Formula; Space group; Case; Method; Remark; Electron affinity χ [eV]; observed
Ga6Te3SeS2; Cm; sheet, 1 layer; HSE06+D3(BJ); doubtful; 3.3; -
KInGe2O6; C2/c; (001) surface, 10.9 Å film; LDA; -; 4.9; -
ε-InSe; -; ultrathin sheet, 1L nanosheet; optB88-vdW; -; 4.7; InSe (layered, R3m): electron affinity = 4.45 eV (few layers)
Pb3SnS3Se; R3m; (11-20) slab, 4.2 Å slab; r²SCAN; -; 3.1; -
ordered Mg0.2Cd0.8S; I-4m2; (1 0 0) slab, 4.1 Å slab; GGA-PBEsol; -; 3.8; -
Ge2Sb2Se5; P-3m1; sheet, 2 layers; r²SCAN; -; 4.6; -
MgMnBi2S4Cl2; C2/m; (0 1 0) slab, 7.7 Å slab; GGA-PBEsol; not the ground state; 4.2; -
Ga2SSe2; Cm; (0 1 0) slab, 11.3 Å slab; HSE; -; 3.8; -
WSTe; Pm; ultrathin sheet, 2 monolayers; sX-LDA; -; 4.1; -
BaMg2O3; Immm; (1 0 0) slab, 7.1 Å slab; r²SCAN; -; 1.5; -
BaSn2Te3; P-1; (0 1 0) slab, 14.0 Å slab; HSE12s; -; 4.4; -
scheelite LuPO4; -; (0 0 1) slab, 13.7 Å slab; HLE16; -; 2.8; -
Pb4SnSTe4; Cm; (0 1 0) slab, 4.6 Å slab; r²SCAN; -; 3.5; -
CsBr3; R-3m; (11-20) slab, 6.4 Å slab; HSE; -; 4.1; -
BaTeO4; P2_1/c; (0 0 1) slab, 20.3 Å slab; sX-LDA; -; 2.7; -
MgSn2As2; -; film with its surfaces parallel to the (11-20) planes, thickness t ≈ 8 Å (ordered-cell indices), Zn substitution at the outermost Sn sites; r²SCAN; -; 4.6; -